First-principles data

Cu3Au-type MnNi3, nickel-site vanadium, 1 in 24
functional: DFT-r2SCAN
remark: doubtful
lattice constant a: 3.557 Å
mean distance from the doped site to its 12 nearest neighbours: 2.537 Å
change in volume per atom: 0.746 %

tetragonal Ti2CrIr [P4/mmm]
functional: DFT-PBEsol
lattice constant a: 4.304 Å
lattice constant c: 3.005 Å

orthorhombic Mo3VS4Se4 [Imm2], molybdenum-site tungsten (next to 4 S and 2 Se), 1 in 6
functional: r2SCAN+rVV10
lattice constant a: 3.241 Å
lattice constant b: 25.21 Å
lattice constant c: 5.612 Å
mean distance from the doped site to its 6 nearest neighbours: 2.439 Å
change in volume per atom: 0.092 %

tetragonal Ru2CoCuAl4 [P4mm]
functional: DFT-PBEsol
lattice constant a: 2.978 Å
lattice constant c: 11.43 Å
density: 7.083 g/cm³
mean distance to the nearest neighbour: 2.512 Å
shortest distance between two atoms: 2.445 Å

tetragonal MnFe2Co2Ni7 [P4/mmm]
functional: DFT-PBEsol
lattice constant a: 3.476 Å
lattice constant c: 10.59 Å

monoclinic Ag3In [C2/m], indium-site lead, 1 in 8
functional: DFT-r2SCAN
lattice constant a: 5.931 Å
lattice constant b: 5.928 Å
lattice constant c: 8.939 Å
mean distance from the doped site to its 12 nearest neighbours: 3.024 Å
change in volume per atom: 1.220 %

monoclinic La3Pd2Sn4 [C2/m], lanthanum-site strontium (8-fold site), 1 in 12
functional: DFT-r2SCAN
lattice constant a: 11.70 Å
lattice constant b: 4.716 Å
lattice constant c: 9.043 Å
mean distance from the doped site to its 8 nearest neighbours: 3.483 Å
change in volume per atom: 0.438 %

rhombohedral Pt2CuIn4 [R-3m]
functional: DFT-r2SCAN
lattice constant a: 4.315 Å
lattice constant c: 27.09 Å
density: 10.41 g/cm³
mean distance to the nearest neighbour: 2.671 Å
shortest distance between two atoms: 2.559 Å

hexagonal Ti2InN [P63/mmc], titanium-site tantalum, 1 in 16
functional: DFT-r2SCAN
lattice constant a: 3.068 Å
lattice constant c: 14.07 Å
mean distance from the doped site to its 3 nearest neighbours: 2.147 Å
change in volume per atom: 0.267 %

rhombohedral Ba2BiTaO6, oxygen-site phosphorus, 1 in 24
functional: DFT-r2SCAN
lattice constant a: 6.066 Å
lattice constant c: 15.20 Å
mean distance from the doped site to its nearest neighbour: 2.518 Å
change in volume per atom: 3.854 %

Rh3Co5 [I-4m2]
functional: DFT-r2SCAN
lattice constant a: 3.645 Å
lattice constant c: 14.87 Å
density: 10.14 g/cm³
mean distance to the nearest neighbour: 2.553 Å
mean distance from Rh to its 12 nearest neighbours: 2.605 Å

orthorhombic SrHfO3 [Pnma], hafnium-site bismuth, 1 in 8
functional: DFT-r2SCAN
lattice constant a: 5.835 Å
lattice constant b: 8.210 Å
lattice constant c: 5.793 Å
mean distance from the doped site to its 6 nearest neighbours: 2.198 Å
change in volume per atom: 1.642 %

trigonal GeSeTe [P3m1]
functional: r2SCAN+D3(BJ)
lattice constant a: 3.688 Å
lattice constant c: 6.495 Å
density: 6.061 g/cm³
mean distance to the nearest neighbour: 2.654 Å
mean spacing of the layers: 6.495 Å
experiment: GeSeTe (β): density 5.2 g/cm³ (after shock compression)

orthorhombic W2TiMoS8 [Pmm2]
functional: r2SCAN+D3(BJ)
lattice constant a: 3.193 Å
lattice constant b: 12.22 Å
lattice constant c: 5.578 Å

hexagonal SrAg2Al3 [P6/mmm]
functional: DFT-r2SCAN
lattice constant a: 5.628 Å
lattice constant c: 4.415 Å

hexagonal PdAuAg6 [P-6m2], gold-site copper, 1 in 6
functional: DFT-r2SCAN
lattice constant a: 5.747 Å
lattice constant c: 4.716 Å
mean distance from the doped site to its 12 nearest neighbours: 2.835 Å
change in volume per atom: -0.672 %

orthorhombic WAlO4 [Cmmm]
functional: DFT-r2SCAN
lattice constant a: 6.342 Å
lattice constant b: 6.644 Å
lattice constant c: 2.830 Å

rhombohedral BaOsF6 [R-3m]
functional: DFT-r2SCAN
lattice constant a: 7.544 Å
lattice constant c: 7.194 Å

MgHg2SSe2 [Cmc21], Bi substituting for Hg, 1 in 12
functional: DFT-r2SCAN
lattice constant a: 12.89 Å
lattice constant b: 7.419 Å
lattice constant c: 6.924 Å
mean distance from the doped site to its 4 nearest neighbours: 2.831 Å
change in volume per atom: 1.732 %

hexagonal CaIn2Bi2 [P63/mmc], calcium-site lanthanum, 1 in 6
functional: DFT-PBEsol
lattice constant a: 4.588 Å
lattice constant c: 18.65 Å
mean distance from the doped site to its 6 nearest neighbours: 3.297 Å
change in volume per atom: 1.285 %

CaAuAl [Pnma]
functional: DFT-r2SCAN
lattice constant a: 7.297 Å
lattice constant b: 4.506 Å
lattice constant c: 7.753 Å
experiment: a = 7.282, b = 4.503, c = 7.789 Å (X-ray diffraction, on the paper's own axes)

rhombohedral ordered In0.125Ga0.875P [R3m], phosphorus-site antimony (site 8 of 8), 1 in 24
functional: DFT-HSE06
lattice constant a: 3.920 Å
lattice constant c: 76.99 Å
mean distance from the doped site to its 4 nearest neighbours: 2.577 Å
change in volume per atom: 1.486 %

Hf2ZrTiSe8, sheet
functional: DFT-r2SCAN
lattice constant a: 6.464 Å
lattice constant b: 7.465 Å
height between the outermost atoms: 3.144 Å

orthorhombic LaTaO4, tantalum-site antimony, 1 in 4
functional: DFT-HSE06
lattice constant a: 3.942 Å
lattice constant b: 14.77 Å
lattice constant c: 5.628 Å
mean distance from the doped site to its 6 nearest neighbours: 1.975 Å
change in volume per atom: -0.318 %

tetragonal ScPdAg [I4mm]
functional: DFT-r2SCAN
lattice constant a: 3.450 Å
lattice constant c: 8.905 Å
density: 8.124 g/cm³
mean distance to the nearest neighbour: 2.813 Å
shortest distance between two atoms: 2.781 Å

Ca4Zn3In [Fmmm]
functional: DFT-r2SCAN
lattice constant a: 7.369 Å
lattice constant b: 7.517 Å
lattice constant c: 14.77 Å
density: 3.826 g/cm³
mean distance to the nearest neighbour: 3.197 Å
mean distance from In to its 8 nearest neighbours: 3.243 Å

Yb2Si2O7, (110) film, about 11 Å thick
functional: DFT-PBEsol
lattice constant a: 4.758 Å
lattice constant b: 5.585 Å
mean distance to the nearest neighbour: 1.732 Å
height between the outermost atoms: 9.585 Å

monoclinic LaGa [C2/c], gallium-site silicon, 1 in 14
functional: DFT-r2SCAN
lattice constant a: 4.588 Å
lattice constant b: 11.52 Å
lattice constant c: 4.221 Å
mean distance from the doped site to its 2 nearest neighbours: 2.561 Å
change in volume per atom: -0.616 %

tetragonal HgSe [P42/mnm]
functional: DFT-r2SCAN
lattice constant a: 7.552 Å
lattice constant c: 4.370 Å

CaHI, sheet
functional: DFT-HSE06
lattice constant a: 4.013 Å
height between the outermost atoms: 5.640 Å

B2 RhAl [Pm-3m]
functional: DFT-r2SCAN
lattice constant a: 2.977 Å
density: 8.171 g/cm³
mean distance to the nearest neighbour: 2.579 Å
mean distance from Rh to its 8 nearest neighbours: 2.579 Å
experiment: a = 2.99 Å (CsCl type), density 8.1 g/cm³ (X-ray)

NbPdCu4 [F-43m]
functional: DFT-r2SCAN
lattice constant a: 6.764 Å